Simulation summary

LDA run on orthorhombic magnesium zinc oxide (MgZn2O3) (space group C222_1, orthorhombic), (110)-oriented surface, 8.6 Å film finished: calculated direct band gap = 1.362 eV; vs measured: MgZn2O3 (alloy, P63mc): band gap = 3.99 eV (film, optical transmission)
HSE03 run on tetragonal TiPd3Zn2 intermetallic (space group P4/mmm, tetragonal), (110)-oriented surface, 8.1 Å film (remark: doubtful: it includes the strain energy of another functional's geometry) finished: surface energy = 1.54 J m⁻²
mBEEF run on rhombohedral CrSb3S8 (space group R-3m, rhombohedral) (remark: doubtful: it includes the strain energy of another functional's geometry) finished: formation energy per atom = -0.30 eV per atom
BEEF-vdW run on ZrIrNiAl (space group F-43m), (110) surface, 4.4 Å film finished: work function = 3.95 eV
HSE06 run on orthorhombic scandium telluride (ScTe2) (space group Immm, orthorhombic), (001)-oriented surface, 13.5 Å film finished: calculated VBM–CBM gap = 0.00 eV
MACE-MPA-0 (machine-learned potential) run on Al3B2P3As2 (space group R3m), neutral Al vacancy (next to 4 P), 70-atom cell, from the pure elements finished: defect formation enthalpy ΔHf = 2.38 eV
rVV10 run on rhombohedral hafnium vanadium sulfide (Hf2VS6) (space group R-3, rhombohedral) finished: formation energy per atom = -1.40 eV per atom
HSEsol run on tetragonal Mg3Sc4Cu intermetallic (space group P4/mmm, tetragonal), neutral vacancy on the Mg sublattice (VMg) (12-fold site), 32-atom cell finished: DOS within ~0.4 eV of EF = 0.704 states/eV per atom